Calculated properties

A (11-23) slab of InF3 (indium trifluoride) [R-3c] was studied in r2SCAN meta-GGA, where its surface energy σ equals 0.65 J/m^2.
Ni2FeGaMo2O8 [Pmma] was studied in r2SCAN+U, where its net spin moment equals 0.00 μ_B/atom.
CoSn2O2F3 [P21/c] was studied in r2SCAN+U+rVV10, where its formation energy equals -2.05 eV per atom.
β-strontium dibromide [Fm-3m] (type: rutile) was studied in the RPA on a second structure type (on r2SCAN's orbitals), where its RPA relative energy of the rutile structure equals 36 meV/atom and its abs(E_RPA − E_RPA(rutile-type)) equals 36 meV/atom.
CaAgCu2Co2Ge2O12 [Pnnn] was studied in HSE06 hybrid DFT, where its calculated energy band gap equals 1.49 eV.
Os2Si [Cmcm] was studied in r2SCAN meta-GGA, where its volume equals 13.2 Å^3/atom.
Within r2SCAN meta-GGA, Ru2AgGe [P1] is found to have a volume of 15.0 Å^3/atom.
Within r2SCAN meta-GGA, CaGaSb2 [P21/c] is found to have a formation energy of -0.47 eV per atom.
Experimentally, FeBO3 (R-3c) has a bulk modulus of 200.1 GPa (rhombohedral calcite-type, low-pressure high-spin, single crystal, 298 K, single-crystal XRD). calcite-type iron(III) borate [R-3c] was studied in r2SCAN+U+rVV10, where its bulk modulus B0 equals 201 GPa.
Hg2Se [P-3m1] was studied in r2SCAN+rVV10, where its net spin moment equals 0.00 μ_B/atom.
Within r2SCAN meta-GGA, Ca4IrAlSi2 [I4/mcm] is found to have a volume of 22.3 Å^3/atom.
Within r2SCAN meta-GGA, a (001)-oriented Fe13V8O32 surface [C2/m] is found to have a WF of 5.45 eV.
Within r2SCAN meta-GGA, BaHfAg4 [P6/mmm] is found to have a formation energy of -0.01 eV per atom.
HfAl4GeSb [Pmm2] was studied in r2SCAN meta-GGA, where its formation energy equals -0.18 eV per atom.
Pd2SnS12 [P-1] was studied in r2SCAN+rVV10, where its bulk modulus B0 equals 25 GPa.
Within r2SCAN meta-GGA, Cu5AlO4 [R-3m] is found to have a calculated min. direct gap of 0.36 eV.